First-principles data

TlMnCrO$_{4}$ in Pmmn, No. 59
functional: r2SCAN+rVV10
crystal density: 6.64 g/cm^3
energy relative to the most stable decomposition products: -10 meV/atom
cohesive energy: 4.96 eV per atom

Pr3Si2O8Cl in C2/c
functional: a Pourbaix diagram (r2SCAN, with tabulated energies of ions and oxides)
log₁₀ S (solubility S in mol kg⁻¹) at pH = 13, E = 1 V: 0.00